Compound  Symmetry  Case  Theory  Remark  Result  experiment
Zr2GaN  P63/mmc  -  r²SCAN  -  incompressibility 156 GPa  -
Bi2Sn3Se6  Cmcm  -  HSE06  -  calculated minimum direct energy gap 0.63 eV; calculated Eg (with SOC) 0.00 eV  -
Hf3Ni4As4  Immm  -  r²SCAN  -  magnetic moment per atom 0.0 μ_B/atom  -
C22H4O2F8  P-1  (10-2) surface  r2SCAN+rVV10  -  E_surf 0.1 J/m^2  -
Na3Mg2SbS6  C2/m  -  r2SCAN+rVV10  -  shear modulus μ 36 GPa; elastic modulus 87 GPa  -
Ni5In  P6/mmm  -  PBEsol+DMFT at 600 K with a fixed double counting, paramagnetic  -  DMFT-calculated electronic gap of the paramagnet 0.0 eV; DMFT mass enhancement 1.86; Sommerfeld parameter γ per f.u. in dynamical mean-field theory (DMFT) 49.5 mJ/(mol K²); largest DMFT instantaneous on-site magnetic moment (z component) 1.03 μ_B; largest long-lived local moment along one axis in paramagnetic DMFT 0.28 μ_B  -
full-Heusler Co2MnAl  -  -  r²SCAN  -  incompressibility 198 GPa  -
orthorhombic barium bromide  -  -  diffusion Monte Carlo on cohesion (with LDA's fixed nodes)  -  diffusion Monte Carlo cohesive energy 4.24 eV per atom  cohesive energy 3.97 eV per atom
rock-salt yttrium antimonide  -  -  PBEsol  -  mass density 6.11 g/cm3; signed distance to the hull of all other phases (positive above) -200 meV per atom; total DOS at the Fermi energy 0.15 per eV per atom  density 5.97 g/cm³ (298 K)
MoZn7  Fm-3m  (100) face  r²SCAN  -  work function Φ 4.3 eV  -
AgSbS  Pnma  -  the RPA on a reaction (on r2SCAN's orbitals, with some energies from r2SCAN+rVV10)  with the correction of another form of a product  RPA energy released on O2 uptake 5.62 eV per molecule  -
TiIrGe  Ima2  -  r²SCAN  -  formation energy per atom -0.8 eV per atom  -
Ba3ZnO4  Pnma  (010) surface  r²SCAN  -  E_surf 0.5 J/m^2  -
Ba3AlO  Pm-3m  -  r²SCAN  -  magnetic moment per atom 0.2 μ_B/atom  -
YMoO3  Pnma  -  the RPA on the volume (on r2SCAN's orbitals)  -  equilibrium volume V0 within the random phase approximation (RPA) 12.17 Å³ per atom  -
cubic perovskite lanthanum aluminate  -  -  HSE06  -  cell volume per atom 11 Å³ per atom  volume 11.11 Å³/atom (diffraction)